According to PBEsol, MgPbTi2O6 (Pmm2) (remark: without LO-TO splitting) has a highest zone-center phonon of 771 cm-1.
At the r²SCAN level, YGaP2 (P-4m2) shows a volume of 25.6 Å³/atom.
At the PBEsol+D3(BJ) level, In3Al4P7 (R3m) (+1.2% uniaxial strain along [1-100]) shows a calculated smallest direct gap of 1.797 eV.
According to LDA, Mg2AuN (R3m) has a formation energy of -0.83 eV/atom.
At the PBEsol level, MgNiP (I4/mmm) shows a bulk modulus of 115 GPa.
According to rVV10, rock-salt lead sulfide (+3% shear strain between [110] and [001]) (remark: without LO-TO splitting) has a highest zone-center phonon of 71 cm-1. When unstrained PbS (Fm-3m) is measured, the highest zone-centre phonon is 65 cm⁻¹ (at 300 K).
At the EAM (force field) level, W5Mo4 (I4/mmm) (remark: without LO-TO splitting) shows a highest zone-center phonon of 252 cm-1.
At the PBEsol level, β-NaS (P63/mmc) shows a lattice constant a of 4.456 Å, a lattice constant c of 10.04 Å, a density of 2.119 g/cm³, a mean distance to the nearest neighbour of 2.512 Å, a shortest distance from S to its first shell of neighbours of 2.158 Å and a longest distance from S to its first shell of neighbours of 2.158 Å. As measured, it has a = 4.494, c = 10.228 Å (X-ray rotation and powder photographs) and a density of 2.05 g/cm³ (β, Li2O2 type).